Q: What does PW91 give for hexagonal MnZnNa₂O₄ (space group P6̄m2) (remark: doubtful)?
A: The spin polarization P close to the Fermi level is 94.89 % and the maximum atom-resolved spin moment is 2.816 μB.

When GaSe (P63/mmc) is measured, the volume is 24.13 Å³/atom (diffraction).
Q: What does DFT-LDA give for gamma-gallium(II) selenide (space group R3m)?
A: The average volume per atom is 23.4 Å³/atom.

Q: What does DFT (PBE) give for orthorhombic AuNi₂Mn (space group Pmm2)?
A: The magnetic moment per atom is 1.19 Bohr magnetons per atom.

In the lab, LiHS (phase not stated) shows a formation enthalpy of -254.4 kJ/mol.
Q: What does SevenNet-0 (machine-learned potential) give for LiHS (space group Pmc21)?
A: The E_f is -0.79 eV per atom.

Task: estimate the WC result for tetragonal Cu₃Ru₃Sc₂C₂ (space group P4mm) (remark: doubtful: it includes the strain energy of another functional's geometry).
Answer: total-energy difference E − E(ordered P4̄m2) -14.96 meV/atom

Task: estimate the DFT (PBE) result for tetragonal PbGeSe₂ (space group P4/mmm).
Answer: crystal density 6.826 g/cm3, average nearest-neighbor distance 2.985 angstrom, a-axis length 4.223 angstrom, c 5.970 angstrom and average of the 6 shortest interatomic distances from the Ge site 2.986 angstrom

Q: What does DFT-LDA give for trigonal In₂GaAs₂Sb (space group P3m1)?
A: The theoretical bandgap energy is 0.00 eV.

Q: What does DFT (PBE) give for tetragonal In₃Ru (space group P4₂/mnm) (remark: doubtful: the gap is so narrow that the bands may be inverted)?
A: The hole effective mass (harmonic mean over directions) is 0.291 m0.